MnSb4Se7 (space group C2/m) (spins parallel) was studied in r2SCAN, where its maximum site-projected spin moment equals 4.391 μB.

In experiments on Mn1 O1 (Fm-3m) at ambient pressure, the ordered moment is 5 μB (for Mn, neutron diffraction). Mn1 O1 (space group Cm, No. 8) (at 2 GPa) was studied in N12, where its maximum site-projected spin moment equals 4.058 μB.

Cu2 O10 P2 U1 (space group C2/m, No. 12) (+3% isotropic strain within the (010) plane) was studied in PBEsol, where its maximum site-projected spin moment equals 0.609 μB, its strain-induced change in total energy equals 9.538 meV per atom and its mean in-plane stress (negative in compression) equals 3.792 GPa.

alpha-oxygen (O) (at 4.5 GPa) was studied in HISS, where its maximum site-projected spin moment equals 0.660 μB.

Cr1 F5 Mn1 (space group C2/c, No. 15) was studied in PBEsol, where its maximum site-projected spin moment equals 4.504 μB.

B2 Fe2 N3 Y3 (space group I4/mmm, No. 139) (ferromagnetic (101) planes stacked antiferromagnetically) was studied in HSE06, where its maximum site-projected spin moment equals 2.162 μB.

Hg3 Mn1 Se4 (space group P-43m, No. 215) (magnetic ordering: ferromagnetic) was studied in PBEsol+SOC, where its maximum site-projected spin moment equals 4.138 μB and its maximum absolute local orbital moment equals 0.012 μB.

Al2 Ba1 O8 V2 (space group P-3, No. 147) was studied in SCAN, where its maximum site-projected spin moment equals 0.981 μB.

Within HSE06, Mn2 Mo1 Ni1 O6 (space group R3, No. 146) (at 4 GPa) (remark: doubtful) is found to have a maximum site-projected spin moment of 4.397 μB.

F6 Ni1 Sc1 Tl1 (space group P312, No. 149) was studied in TPSS, where its maximum site-projected spin moment equals 1.704 μB.

Within PBEsol, brannerite-type UTi2O6 is found to have a maximum site-projected spin moment of 1.642 μB.

Br6 Ca2 Mn1 (space group R-3, No. 148) was studied in Hartree-Fock, where its maximum site-projected spin moment equals 4.742 μB.

Hg2CrAl3O8 (space group R-3m) was studied in HSE06, where its maximum site-projected spin moment equals 2.923 μB.

Fe4 O13 Sb5 (space group P-1, No. 2) was studied in mBEEF (remark: not the ground state), where its maximum site-projected spin moment equals 4.123 μB.

Measurements on CuMnO2 (P-1) find an ordered moment of 3.03 μB (triclinic low-temperature crednerite (C-1 setting), for Mn, 4 K, neutron powder diffraction). CuMnO2 (space group P-1) was studied in vdW-DF-cx, where its maximum site-projected spin moment equals 3.478 μB.

Ca1 O2 V1 (space group C2/m, No. 12) was studied in sX-LDA, where its maximum site-projected spin moment equals 2.661 μB.

In the lab, unstrained Cu1 O6 V2 (triclinic, P-1) shows an ordered moment of 0.7 μB (for Cu, 0 K, powder neutron diffraction with NMR extrapolation). Within PBEsol+SOC, Cu1 O6 V2 (space group P-1, No. 2) (-1.6% isotropic strain within the (001) plane) is found to have a maximum site-projected spin moment of 0.563 μB and a maximum absolute local orbital moment of 0.045 μB.

Within optPBE-vdW, C6H16CoN10O8 (space group P-1, No. 2) (+3.6% biaxial (001) strain at constant perpendicular cell length) is found to have a maximum site-projected spin moment of 2.647 μB.

Within rMS-RPBEl, Fe2Al3 (space group I4/mmm) is found to have a maximum site-projected spin moment of 0.000 μB.

Within LDA, Ag1 Mn1 Na1 Te2 (space group Cm, No. 8) (at 1.5 GPa) is found to have a maximum site-projected spin moment of 4.344 μB.

O8 Pb4 Ru1 Ti1 (space group Cmmm, No. 65) was studied in HSE06, where its maximum site-projected spin moment equals 1.500 μB.

Within PBEsol+U+SOC, InCdTiCl6 (space group P312) is found to have a maximum site-projected spin moment of 0.831 μB and a maximum absolute local orbital moment of 0.031 μB.

Within BEEF-vdW, F6 Ga1 K1 Ni1 (space group P312, No. 149) is found to have a maximum site-projected spin moment of 1.702 μB.

Ca2 Co2 Cu1 O5 (space group Amm2, No. 38) was studied in LDA, where its maximum site-projected spin moment equals 1.751 μB.